{"compound": "NbSiC2", "space_group": "P3m1", "method": "DFT (PBEsol)", "volume [Å^3/atom]": 12.1}
{"compound": "Ga₂AlAsSb₂", "space_group": "Imm2, no. 44", "system": "under biaxial strain of -3% in the (001) plane", "method": "MS2", "volume [Å^3/atom]": 25.6}
{"compound": "Ru2Co3Au3", "space_group": "P4mm", "method": "MACE-MPA-0 (machine-learned potential)", "volume [Å^3/atom]": 14.5}
{"compound": "Ca₄ZnBi", "space_group": "P4mm, no. 99", "method": "DFT (PBE)", "volume [Å^3/atom]": 32.8}
{"compound": "Sr₂YInSe₅", "space_group": "Cmc2₁, no. 36", "method": "DFT (PBEsol)", "volume [Å^3/atom]": 26.8}
{"compound": "ZrPtS₄", "space_group": "C2/m, no. 12", "system": "-0.8% strain applied along the [001] axis", "method": "PET-OMAD-S+D3(BJ) (machine-learned potential)", "volume [Å^3/atom]": 18.6}
{"compound": "Cd₃HgS₄", "space_group": "P3m1, no. 156", "method": "DFT (PBEsol)", "volume [Å^3/atom]": 25.0}
{"compound": "HfNi₂Si₂", "space_group": "I4/mmm, no. 139", "system": "under an applied pressure of 3 GPa", "method": "PET-OMat-S (machine-learned potential)", "volume [Å^3/atom]": 13.3}
{"compound": "MnZnTe2", "space_group": "P-4m2", "system": "-0.75% biaxial strain in the (001) plane", "method": "MACE-MPA-0 (machine-learned potential)", "volume [Å^3/atom]": 31.1}
{"compound": "Sr₃ZrTi₂O₉", "space_group": "P4/mmm, no. 123", "system": "under biaxial strain of -1% in the (110) plane", "method": "rigid-ion Morse (force field)", "volume [Å^3/atom]": 12.8}
{"compound": "YSc₂AlN₄", "space_group": "I4̄m2, no. 119", "method": "SevenNet-0+D3(BJ) (machine-learned potential)", "volume [Å^3/atom]": 11.6}
{"compound": "Ho₆Fe₁₆Pd₇", "space_group": "Fm3̄m, no. 225", "method": "DFT (PBE)", "volume [Å^3/atom]": 16.2}
{"compound": "wurtzite CdS", "system": "under biaxial strain of +1% in the (0001) plane", "method": "DFT (PBE)", "volume [Å^3/atom]": 26.4, "measured": "unstrained CdS (P63mc): volume 25.12 Å³/atom (diffraction)"}
{"compound": "PbZrO₃", "space_group": "P4mm, no. 99", "method": "MACE-MPA-0 (machine-learned potential)", "volume [Å^3/atom]": 15.2, "measured": "PbZrO3 (Pbam): volume 14.25 Å³/atom (300 K, diffraction)"}
{"compound": "NbTa3Si4", "space_group": "Pmmm", "system": "at 5 GPa", "method": "DFT (PBEsol)", "volume [Å^3/atom]": 15.0}
{"compound": "Sr2ZrTiO6", "space_group": "Pmm2", "method": "SevenNet-l3i5 (machine-learned potential)", "volume [Å^3/atom]": 13.8}
{"compound": "ScGaTa₂O₈", "space_group": "Imm2, no. 44", "system": "under an applied pressure of 5 GPa", "method": "DFT (PBE)", "volume [Å^3/atom]": 11.4}
{"compound": "MgHgZn2S4", "space_group": "P3m1", "system": "P3m1 order with 30% unlike pairs", "method": "r2SCAN meta-GGA", "volume [Å^3/atom]": 21.8}
{"compound": "cubic KCdF₃", "space_group": "Pm3̄m, no. 221", "method": "CHGNet 0.3.0+D3(BJ) (machine-learned potential)", "volume [Å^3/atom]": 17.4, "measured": "KCdF3 (Pnma): volume 16.13 Å³/atom (diffraction)"}
{"compound": "LiCuH₂", "space_group": "P4/mmm, no. 123", "method": "vdW-DF", "volume [Å^3/atom]": 8.6}
{"compound": "Nb", "system": "under an applied pressure of 2 GPa", "method": "r2SCAN meta-GGA", "volume [Å^3/atom]": 18.1, "measured": "Nb (Im-3m) at ambient pressure: volume 18.56 Å³/atom (diffraction)"}
{"compound": "Mg₂SnSiN₄", "space_group": "Aem2, no. 39", "method": "DFT (PBEsol)", "volume [Å^3/atom]": 12.3}
{"compound": "AgCuSe", "space_group": "Cmcm", "system": "at 10 GPa", "method": "DFT-LDA", "volume [Å^3/atom]": 14.5, "measured": "AgCuSe (Pmmn) at ambient pressure: volume 17.57 Å³/atom (diffraction)"}
{"compound": "spinel CoCr2O4", "space_group": "Fd-3m", "method": "PET-OMat-S (machine-learned potential)", "volume [Å^3/atom]": 10.9, "measured": "volume 10.34 Å³/atom (diffraction)"}
{"compound": "Li₂BC₂", "space_group": "I4/mmm, no. 139", "method": "DFT (PBE)", "volume [Å^3/atom]": 9.9}
{"compound": "RhPt₂", "space_group": "P3̄m1, no. 164", "system": "under biaxial strain of +0.75% in the (0001) plane", "method": "DFT (PBE)", "volume [Å^3/atom]": 15.2}
{"compound": "Zn₂STe", "space_group": "P3m1, no. 156", "system": "P3m1 chemical order, 12% hetero-pairs", "method": "DFT-LDA", "volume [Å^3/atom]": 22.9}
{"compound": "Pb2CuTeO6", "space_group": "I4/m", "system": "+2% biaxial strain in the (001) plane", "method": "r2SCAN+rVV10", "volume [Å^3/atom]": 12.9}
{"compound": "La₃RuAl₂O₉", "space_group": "P4/mmm, no. 123", "method": "DFT (PBEsol)", "volume [Å^3/atom]": 11.2}
{"compound": "Ga₄N₃Sb", "space_group": "Amm2, no. 38", "method": "DFT (PBEsol)", "volume [Å^3/atom]": 15.6}
{"compound": "AgCu3O2", "space_group": "R-3m", "system": "at 8 GPa", "method": "DFT (PBE)", "volume [Å^3/atom]": 13.5}
{"compound": "CoAgCu₃", "space_group": "Imm2, no. 44", "system": "-0.5% strain applied along the [010] axis", "method": "DFT (PBE)", "volume [Å^3/atom]": 13.0}